DFT results

compound  space group  system  theory  remark  result  measured
cubic perovskite KMgF3  Pm-3m  -  PBE+D3(BJ)  -  electron band mass 0.52 m0  -
Sc3Fe2Si3  Cmcm, No. 63  -  LDA  -  atomic volume 14.9 Å³ per atom  -
TiO2  Pnma  -  MACE-MPA-0 (machine-learned potential)  doubtful  atomic volume 17.3 Å³ per atom  TiO2 (P42/mnm): volume = 10.41 Å³/atom (diffraction)
SnGe7SSe7  Pm, No. 6  -  rVV10  -  hole effective mass (harmonic mean over directions) 0.437 m0  -
bulk Janus 3R-MoSSe  -  -  r²SCAN+rVV10  doubtful: it includes the strain energy of another functional's geometry  formation energy -0.89 eV/atom  -
NiGeC  F-43m, No. 216  -  PBE  -  D(E) averaged from about 0.2 eV below to about 0.2 eV above EF 0.410 states/eV per atom; ⟨vF⟩ 5.495 10⁵ m/s  -
NaLiSiH6  F-43m  +0.5% uniaxial strain along [111]  PBE  without LO-TO splitting  maximum zone-center phonon frequency (no LO-TO splitting) 1895 cm⁻¹  -
LiLaCr2O6  Pmc21  -  PBE+U  -  net magnetic moment μ 0.40 Bohr magnetons per atom  -